Simulation summary

WHfMoO₆ (P1); optPBE-vdW (remark: not the ground state); largest atomic spin magnetic moment 1.042 Bohr magnetons
Na₂MoBr₆ (R3̄), -4.5% uniaxial strain along [11-20], other dimensions held; HISS; largest atomic spin magnetic moment 1.686 Bohr magnetons
CuB2O4 (C2/c); HSE06 (remark: not the ground state); largest atomic spin magnetic moment 0.786 Bohr magnetons
MgV2Cl6 (C2/m); r2SCAN (remark: not the ground state); largest atomic spin magnetic moment 2.621 Bohr magnetons
MnSe (R-3m); WC; largest atomic spin magnetic moment 3.980 Bohr magnetons
MgMnC₂O₆ (R3̄), -1% biaxial strain in the (10-10) plane; SOGGA11; largest atomic spin magnetic moment 4.594 Bohr magnetons
Ca₂LaFeO₆ (Fm3̄m); PBEsol (remark: not the ground state); largest atomic spin magnetic moment 2.337 Bohr magnetons
In₂MnZnF₆ (Fm3̄m), +2% biaxial strain in the (110) plane, other dimensions held; HSE06; largest atomic spin magnetic moment 4.507 Bohr magnetons; E(ε) − E(0) 5.620 meV/atom; mean in-plane normal stress in the tension-positive convention 2.864 GPa
CaCoOS (Cmc2₁), +1.5% shear strain between [010] and [100]; vdW-DF-cx; largest atomic spin magnetic moment 2.089 Bohr magnetons [expt.: unstrained CaCoOS (P63mc): ordered moment 2.72 μB (for Co, 8 K, neutron powder diffraction)]
Cu₂NiSiS₄ (I4̄2m); HSE06 (remark: not the ground state); largest atomic spin magnetic moment 1.238 Bohr magnetons
MoVSe4 (P-6m2); r2SCAN; largest atomic spin magnetic moment 1.117 Bohr magnetons
InFeB2O6 (R-3); LDA (remark: not the ground state); largest atomic spin magnetic moment 3.977 Bohr magnetons